Computed values

According to MACE-MPA-0 (machine-learned potential), lead iron hafnium oxide (PbFe2HfO6) (#123) (at 6 GPa) has an atomic volume of 11.3 Å³ per atom.
At the DFT-PBEsol level, face-centered cubic Ta shows an atomic volume of 18.2 Å³ per atom. In the lab, Ta (P-421m) shows a volume of 18.44 Å³/atom (295 K, diffraction).
According to DFT-PBE, thulium manganese germanide (Tm4Mn12Ge) (#229) has an atomic volume of 16.4 Å³ per atom.
At the SevenNet-l3i5 (machine-learned potential) level, Ti4Co5Pt (P4/mmm) shows an atomic volume of 13.2 Å³ per atom.